compound	symmetry	system	theory	remark	result	experimental value
Zn₂Al	P4/nmm	-	DFT-r2SCAN	-	theoretical density 5.86 g/cm³; energy relative to competing phases 22 meV atom⁻¹; cohesive energy 2.15 eV atom⁻¹; DOS at EF 0.29 per eV per atom	-
Ca₂MgMoO₆	P2₁/c	-	DFT-r2SCAN	-	magnetic moment 0.00 μ_B/atom	-
WSeS	P-6m2	-	HSE06+D3	-	V/N 17.8 A^3/atom	-
Pd₂Pt₃Al₂	Ibam	(011) facet	DFT-r2SCAN	-	γ_surf 1.83 J/m2	-
Sc5Th2Zr3C4N6	Cm	-	DFT-r2SCAN	-	theoretical density 6.72 g/cm³; cohesive energy 6.91 eV atom⁻¹; DOS at EF 0.127 per eV per atom	-
copper aluminum oxide (CuAlO₂)	Pna2₁	-	DFT-r2SCAN	-	V/N 11.0 A^3/atom	CuAlO2 (R-3m): volume 10.04 Å³/atom (diffraction)
Li2Mg2O3	R-3m	-	DFT-r2SCAN	-	bulk elastic modulus 129 GPa	-
LuHfTaO₆	Pna2₁	-	DFT-HSE06	-	magnetic moment 0.00 μ_B/atom	-
molybdenum monocarbide (MoC)	Immm	-	DFT-r2SCAN	-	V/N 10.4 A^3/atom	-
WN2	P6422	(10-13) surface	DFT-r2SCAN	may be polar	γ_surf 1.61 J/m2	-
VMoO₅(OH)	P-1	-	r2SCAN+D4	-	enthalpy of formation -2.05 eV atom⁻¹	-
Rb2CaSnO4	I-4	(100) surface	RPBE	relaxed again to a volume 9% larger than its try's	RPBE adsorption energy of H -0.15 eV	-
SrLaPt₆P₂	P4/nmm	(101) facet	DFT-r2SCAN	-	non-dissociative CO₂ adsorption energy with the r2SCAN functional -0.87 eV	-
magnesium pyrosulfate (MgS₂O₇)	P-1	-	DD-RSH-CAM	-	computed bandgap 11.44 eV	-
SrPbIn₂Ge₈N₁₄	P1	-	DD-RSH-CAM with spin-orbit coupling	-	computed DD-RSH-CAM direct–fundamental gap difference Eg,dir − Eg 0.17 eV	-
wolframite-type gallium tantalate	-	neutral oxygen monovacancy	DFT-r2SCAN	-	vacancy-induced change in total magnetic moment 0.00 μ_B	-
Mg₃In₄	R-3	(21-34) facet	r2SCAN+rVV10	-	γ_surf 0.63 J/m2	-
Ca₂Si₃O₈	P2₁/c	-	DFT-HSE06	-	computed minimum direct band gap 5.99 eV; theoretical density 2.26 g/cm³; energy relative to competing phases 25 meV atom⁻¹	-
Mn₁₂In₄B₃	Im-3m	hydrogen in an interstitial position	DFT-r2SCAN	-	Δμ_tot of the cell upon incorporation of a single H atom -1.19 μ_B; decrease in total magnetic moment on adding one H atom 1.19 μ_B	-
Co3Al2O8	R-3m	-	DFT-r2SCAN	-	magnetic moment 0.08 μ_B/atom	-
Mg₁₃Al₁₆	I-43m	-	DFT-r2SCAN	-	bulk elastic modulus 56 GPa	-
Mg₃FePt₁₂	P4/mmm	-	DFT-r2SCAN	the magnetic order is undecided	magnetic moment 0.00 μ_B/atom	-
Ba2Hf3O8	C2/m	-	DFT-r2SCAN	-	theoretical density 7.31 g/cm³; energy relative to competing phases 104 meV atom⁻¹; cohesive energy 7.11 eV atom⁻¹	-
Zr₂TaWC₄	P6₃/mmc	(10-11) facet	DFT-r2SCAN	-	γ_surf 2.73 J/m2	-
TaNi₄Bi	P4/nmm	(001) facet, non-spin-polarized	DFT-r2SCAN	-	γ_surf 0.12 J/m2	-
NbCoSn	F-43m	-	DFT-r2SCAN	-	theoretical density 8.62 g/cm³; energy relative to competing phases -155 meV atom⁻¹; cohesive energy 5.07 eV atom⁻¹	density 8.54 g/cm³ (MgAgAs type, X-ray density)
TaS	P21/m	-	r2SCAN+rVV10	-	theoretical density 11.41 g/cm³; cohesive energy 6.46 eV atom⁻¹; DOS at EF 0.529 per eV per atom	TaS (phase not stated): density 9.2 g/cm³
Heusler Fe₂TiSi	-	gap: G0W0, wavelength: 589, thickness: 500	an independent-particle absorption spectrum (r2SCAN, shifted to G0W0's gap)	-	computed absorption onset offset E_onset − Eg 0.06 eV; index of refraction at 589 nm 5.93; double refraction for 589 nm light 0.000	-
AlCrO₃	R-3	ion: O, by: vacancy, directions: 1	HSE06 (on a learned potential's structures, which DFT didn't relax again where its forces were small, with any size correction from that potential's own relaxations, and in HSE06's lattice)	here with no correction for the supercell's size	O vacancy migration barrier along the lowest-energy path (HSE06) 1.67 eV	-
GaVI₃	R3c	-	r2SCAN+rVV10, without spin-orbit coupling, averaged at 300 K, over all directions	-	average effective mass of holes 6.67 m_e	-
lead metagermanate (PbGeO₃)	R-3	-	DFT-r2SCAN	-	magnetic moment 0.00 μ_B/atom	-
MnFe₂Co₃	P4/mmm	-	DFT-r2SCAN	-	theoretical density 8.25 g/cm³; energy relative to competing phases 2 meV atom⁻¹; cohesive energy 4.68 eV atom⁻¹; DOS at EF 0.15 per eV per atom	-